First-principles data

PET-OMat-S (machine-learned potential) run on CdBeZn2S4 [R3m] finished: elastic stiffness c44 = 25.08 GPa, Poisson's ratio (Hill) = 0.309, vL (polycrystal) = 5.182 km s⁻¹, polycrystalline transverse sound velocity = 2.723 km s⁻¹, Debye temperature derived from elastic moduli = 333.4 K
MACE-MPA-0 (machine-learned potential) run on BaFeAsO6 [P312, no. 149] (remark: not the ground state) finished: elastic stiffness c44 = 32.26 GPa, Poisson's ratio (Hill) = 0.300, vL (polycrystal) = 5.106 km s⁻¹, polycrystalline transverse sound velocity = 2.727 km s⁻¹, Debye temperature derived from elastic moduli = 371.8 K
PET-OMat-S (machine-learned potential) run on Sc3Ni2Ga [P4/mmm, no. 123] finished: elastic stiffness c44 = 53.16 GPa, Poisson's ratio (Hill) = 0.296, vL (polycrystal) = 5.431 km s⁻¹, polycrystalline transverse sound velocity = 2.923 km s⁻¹, Debye temperature derived from elastic moduli = 378.5 K
MACE-MPA-0 (machine-learned potential) run on ordered SnCdS0.5Se1.5 [R3m, no. 160] finished: elastic stiffness c44 = 22.04 GPa, Poisson's ratio (Hill) = 0.347, vL (polycrystal) = 3.554 km s⁻¹, polycrystalline transverse sound velocity = 1.720 km s⁻¹, Debye temperature derived from elastic moduli = 196.9 K
DFT-PBEsol run on Al4BAs3Sb2 [R3m, no. 160] finished: elastic stiffness c44 = 29.42 GPa, Poisson's ratio (Hill) = 0.293, empirical-model Hv = 4.775 GPa, vL (polycrystal) = 5.099 km s⁻¹, polycrystalline transverse sound velocity = 2.759 km s⁻¹, Debye temperature derived from elastic moduli = 320.2 K
DFT-PBEsol run on ZrAuAl [F-43m, no. 216] finished: elastic stiffness c44 = 65.89 GPa, Poisson's ratio (Hill) = 0.305, vL (polycrystal) = 4.895 km s⁻¹, polycrystalline transverse sound velocity = 2.593 km s⁻¹, Debye temperature derived from elastic moduli = 316.1 K
SevenNet-0 (machine-learned potential) run on NaAgPtBr6 [P312, no. 149] finished: elastic stiffness c44 = 4.66 GPa, Poisson's ratio (Hill) = 0.354, vL (polycrystal) = 2.231 km s⁻¹, polycrystalline transverse sound velocity = 1.060 km s⁻¹, Debye temperature derived from elastic moduli = 113.8 K
DFT-PBEsol run on ZrSeH2 [R3m] finished: elastic stiffness c44 = 49.85 GPa, Poisson's ratio (Hill) = 0.234, vL (polycrystal) = 5.836 km s⁻¹, polycrystalline transverse sound velocity = 3.440 km s⁻¹, Debye temperature derived from elastic moduli = 496.7 K
PET-OMat-S (machine-learned potential) run on Cu3TaSe3Te [R3m, no. 160] finished: elastic stiffness c44 = 23.24 GPa, highest zone-center phonon frequency of the computed cell = 265.4 cm-1, Poisson's ratio (Hill) = 0.240, vL (polycrystal) = 3.113 km s⁻¹, polycrystalline transverse sound velocity = 1.822 km s⁻¹, Debye temperature derived from elastic moduli = 207.9 K
PET-MAD-S 1.6 (machine-learned potential) run on BaAuGa2Al [I-4m2, no. 119] finished: elastic stiffness c44 = 32.89 GPa, Poisson's ratio (Hill) = 0.281, vL (polycrystal) = 3.642 km s⁻¹, polycrystalline transverse sound velocity = 2.010 km s⁻¹, Debye temperature derived from elastic moduli = 236.6 K
MACE-MPA-0 (machine-learned potential) run on PbGe9 [R3m, no. 160] finished: elastic stiffness c44 = 25.65 GPa, Poisson's ratio (Hill) = 0.292, vL (polycrystal) = 4.251 km s⁻¹, polycrystalline transverse sound velocity = 2.303 km s⁻¹, Debye temperature derived from elastic moduli = 261.8 K
DFT-PBEsol run on Y3NbRu4 [P4/mmm, no. 123] finished: elastic stiffness c44 = 50.28 GPa, Poisson's ratio (Hill) = 0.317, vL (polycrystal) = 5.141 km s⁻¹, polycrystalline transverse sound velocity = 2.661 km s⁻¹, Debye temperature derived from elastic moduli = 338.4 K
PET-OMat-S (machine-learned potential) run on PtPd5 [P-6m2, no. 187] finished: elastic stiffness c44 = 25.03 GPa, Poisson's ratio (Hill) = 0.400, vL (polycrystal) = 4.139 km s⁻¹, polycrystalline transverse sound velocity = 1.693 km s⁻¹, Debye temperature derived from elastic moduli = 229.4 K
LC-ωPBE+SOC run on Ag2CaPbBr6 [R3, no. 146] finished: elastic stiffness c44 = 7.19 GPa, Poisson's ratio (Hill) = 0.403, vL (polycrystal) = 2.721 km s⁻¹, polycrystalline transverse sound velocity = 1.098 km s⁻¹, Debye temperature derived from elastic moduli = 118.0 K
PET-MAD-S 1.6 (machine-learned potential) run on SrGaAlS4 [P4/nbm] finished: elastic stiffness c44 = 21.83 GPa, Poisson's ratio (Hill) = 0.251, vL (polycrystal) = 4.720 km s⁻¹, polycrystalline transverse sound velocity = 2.723 km s⁻¹, Debye temperature derived from elastic moduli = 312.7 K
PET-OMat-S (machine-learned potential) run on BeZnSnPbBi4 [I-4, no. 82] finished: elastic stiffness c44 = 20.79 GPa, Poisson's ratio (Hill) = 0.308, vL (polycrystal) = 2.719 km s⁻¹, polycrystalline transverse sound velocity = 1.433 km s⁻¹, Debye temperature derived from elastic moduli = 146.4 K
PET-OMat-S (machine-learned potential) run on Ga3Al3Sb4As2 [P3m1, no. 156] finished: elastic stiffness c44 = 27.26 GPa, Poisson's ratio (Hill) = 0.248, empirical-model Hv = 4.652 GPa, vL (polycrystal) = 4.463 km s⁻¹, polycrystalline transverse sound velocity = 2.585 km s⁻¹, Debye temperature derived from elastic moduli = 281.9 K
DFT-PBEsol run on LiZrPdGa [F-43m, no. 216] finished: elastic stiffness c44 = 96.78 GPa, Poisson's ratio (Hill) = 0.282, vL (polycrystal) = 5.342 km s⁻¹, polycrystalline transverse sound velocity = 2.945 km s⁻¹, Debye temperature derived from elastic moduli = 393.4 K
DFT-r2SCAN run on tetragonal SnTiO3 [P4mm] finished: elastic stiffness c44 = 25.54 GPa, highest zone-center phonon frequency of the computed cell = 859.0 cm-1, Poisson's ratio (Hill) = 0.282, vL (polycrystal) = 4.899 km s⁻¹, polycrystalline transverse sound velocity = 2.700 km s⁻¹, Debye temperature derived from elastic moduli = 378.9 K
DFT-PBEsol run on alpha2-trititanium aluminide finished: elastic stiffness c44 = 58.50 GPa, Poisson's ratio (Hill) = 0.289, vL (polycrystal) = 6.767 km s⁻¹, polycrystalline transverse sound velocity = 3.688 km s⁻¹, Debye temperature derived from elastic moduli = 485.1 K [measured: C44 64.1 GPa (single crystal, rectangular parallelepiped resonance), Poisson's ratio 0.31 (polycrystal, 298 K), Debye temperature 495 K (polycrystal, calorimetric, specific heat)]
MACE-MPA-0 (machine-learned potential) run on Ag2Cu2TiTe4 [I-42m, no. 121] finished: elastic stiffness c44 = 16.80 GPa, Poisson's ratio (Hill) = 0.312, vL (polycrystal) = 3.140 km s⁻¹, polycrystalline transverse sound velocity = 1.640 km s⁻¹, Debye temperature derived from elastic moduli = 181.3 K
MACE-MPA-0 (machine-learned potential) run on Ta4ZrVN6 [P-6] finished: elastic stiffness c44 = 86.28 GPa, Poisson's ratio (Hill) = 0.349, vL (polycrystal) = 5.379 km s⁻¹, polycrystalline transverse sound velocity = 2.588 km s⁻¹, Debye temperature derived from elastic moduli = 387.6 K
PET-MAD-S 1.6+D3(BJ) (machine-learned potential) run on LaCuO2 [P63/mmc] finished: elastic stiffness c44 = 11.26 GPa, Poisson's ratio (Hill) = 0.386
PET-MAD-S 1.6 (machine-learned potential) run on Ag2ZnGeTe4 [I-42m] finished: elastic stiffness c44 = 23.42 GPa, Poisson's ratio (Hill) = 0.336, vL (polycrystal) = 3.382 km s⁻¹, polycrystalline transverse sound velocity = 1.679 km s⁻¹, Debye temperature derived from elastic moduli = 179.3 K
PET-OMat-S (machine-learned potential) run on ordered In0.2Al0.8P [R3m, no. 160] finished: elastic stiffness c44 = 38.29 GPa, Poisson's ratio (Hill) = 0.264, empirical-model Hv = 6.518 GPa, vL (polycrystal) = 6.857 km s⁻¹, polycrystalline transverse sound velocity = 3.882 km s⁻¹, Debye temperature derived from elastic moduli = 459.5 K
PET-OMat-S (machine-learned potential) run on Ru5RhAl6 [P4/mmm, no. 123] finished: elastic stiffness c44 = 118.7 GPa, Poisson's ratio (Hill) = 0.281, vL (polycrystal) = 6.439 km s⁻¹, polycrystalline transverse sound velocity = 3.551 km s⁻¹, Debye temperature derived from elastic moduli = 494.2 K
MACE-MPA-0 (machine-learned potential) run on Lu3Ni2Au [P4/mmm, no. 123] finished: elastic stiffness c44 = 28.94 GPa, Poisson's ratio (Hill) = 0.320, vL (polycrystal) = 3.344 km s⁻¹, polycrystalline transverse sound velocity = 1.720 km s⁻¹, Debye temperature derived from elastic moduli = 213.2 K
PET-OMat-S (machine-learned potential) run on FeZn2Cu [P4/mmm, no. 123] finished: elastic stiffness c44 = 70.61 GPa, Poisson's ratio (Hill) = 0.337, vL (polycrystal) = 4.572 km s⁻¹, polycrystalline transverse sound velocity = 2.268 km s⁻¹, Debye temperature derived from elastic moduli = 324.3 K
DFT-PBEsol run on Sr2AgGa [P4/mmm, no. 123] finished: elastic stiffness c44 = 24.02 GPa, Drude plasma energy ħω_p averaged over directions = 4.357 eV, basal-plane Drude plasma energy ħω_p = 4.403 eV, c-axis unscreened plasma energy = 4.264 eV, product of resistivity and electron mean free path, averaged over directions = 15.11 10⁻¹⁶ Ω m², ρλ figure of merit for basal-plane transport = 15.65 10⁻¹⁶ Ω m²
SevenNet-0 (machine-learned potential) run on Sc3Ru2Au [P4/mmm, no. 123] finished: elastic stiffness c44 = 34.95 GPa, Poisson's ratio (Hill) = 0.392, vL (polycrystal) = 4.709 km s⁻¹, polycrystalline transverse sound velocity = 1.985 km s⁻¹, Debye temperature derived from elastic moduli = 256.6 K
MACE-MPA-0 (machine-learned potential) run on CsScCdBr6 [P312] finished: elastic stiffness c44 = 4.36 GPa, Poisson's ratio (Hill) = 0.307, vL (polycrystal) = 2.335 km s⁻¹, polycrystalline transverse sound velocity = 1.232 km s⁻¹, Debye temperature derived from elastic moduli = 118.5 K
DFT-PBEsol run on ordered Cd0.8Hg0.2S0.6Te0.4 [R3m, no. 160] finished: elastic stiffness c44 = 12.51 GPa, Poisson's ratio (Hill) = 0.364, vL (polycrystal) = 3.457 km s⁻¹, polycrystalline transverse sound velocity = 1.597 km s⁻¹, Debye temperature derived from elastic moduli = 175.7 K